First-principles data

Compound  Space group  System  Theory  Result  experiment
ZB GaAs  -  [110]–[001] shear strain: +1.5%  r2SCANh  theoretical smallest valence-to-conduction band gap at the same k-point 1.490 eV; E_strained − E_unstrained 0.977 meV/atom; tangential stress 0.923 GPa  unstrained GaAs (sphalerite, F-43m): band gap 1.43 eV (at Γ)
Mg2HgZn2Se5  R3m  +1% uniaxial strain along [11-20]  HSE06  theoretical smallest valence-to-conduction band gap at the same k-point 1.449 eV; E_strained − E_unstrained 0.445 meV/atom; uniaxial tensile stress (negative in compression) 0.553 GPa  -
Zn2CdHgS3Se  Pm  +2.4% biaxial strain in the (001) plane, other dimensions held  PBEsol  theoretical smallest valence-to-conduction band gap at the same k-point 0.422 eV  -
m-HfO2  -  at 4 GPa  DD-RSH-CAM  theoretical smallest valence-to-conduction band gap at the same k-point 6.850 eV  HfO2 (monoclinic, P21/c) at ambient pressure: smallest direct gap 5.61 eV (powder, 300 K, diffuse reflectance)
Ti2Pt2GeSi  R3m  biaxially strained by -2% in the (0001) plane  DSH+SOC  theoretical smallest valence-to-conduction band gap at the same k-point 1.929 eV  -
BeZn5Se6  P3m1  -  PBE0  theoretical smallest valence-to-conduction band gap at the same k-point 3.386 eV  -
RbTaSCl4  C2  biaxially strained by +1% in the (010) plane  TASK  theoretical smallest valence-to-conduction band gap at the same k-point 3.377 eV  -
CaCd2Sb2  P-3m1  at 4 GPa  HSE06  theoretical smallest valence-to-conduction band gap at the same k-point 1.023 eV  -